First-principles data

- TaNbO5 (space group P1), P1 order with 67% unlike pairs: SevenNet-l3i5 (machine-learned potential) formation energy -2.68 eV/atom
- Li3P (space group P6/mmm): PBEsol (remark: without LO-TO splitting) highest zone-center phonon 550 cm-1
- MoC (space group P6_3/mmc): PW91+SOC density of states within about 0.2 eV of the Fermi level 0.330 states/eV per atom
- ordered In0.25Ga0.5Al0.25Sb (space group R3m): LDA lowest optical phonon at the zone centre (negative if imaginary) 31.54 cm⁻¹
- perovskite KMgF3, +1% biaxial strain in the (001) plane: PBEsol calculated band gap 7.06 eV
- ThCr2Si2-type BaNi2As2, +1% uniaxial strain along [001]: PBE lattice constant a 4.144 Å, lattice constant c 11.97 Å, density 6.535 g/cm³, mean distance to the nearest neighbour 2.586 Å, shortest distance from As to its first shell of neighbours 2.366 Å, longest distance from As to its first shell of neighbours 2.366 Å [experiment: unstrained BaNi2As2 (I4/mmm): a = 4.144, c = 11.633 Å (powder XRD)]
- ScYN2 (space group P4/mmm), on the lattice of ScInN2: SevenNet-l3i5 (machine-learned potential) (remark: without LO-TO splitting) highest zone-center phonon 531 cm-1
- wurtzite SiC, -0.75% biaxial strain in the (0001) plane: HSE06@PBE calculated smallest direct gap 5.187 eV [experiment: unstrained SiC (3C, F-43m): smallest direct gap = 6.0 eV (298 K)]